niahite (NH4MnPO4·H2O): theory against experiment

### Volume
| source | value | notes |
|---|---|---|
| r2SCAN+U+rVV10 | 8.65 Å³/atom | calculated |
| lab | 8.86 Å³/atom | 295 K, diffraction |
| lab | 8.80 Å³/atom | 2 K, diffraction |

### Density
| source | value | notes |
|---|---|---|
| r2SCAN+U+rVV10 | 2.55 g/cm³ | calculated |
| lab | 2.49 g/cm³ | orthorhombic |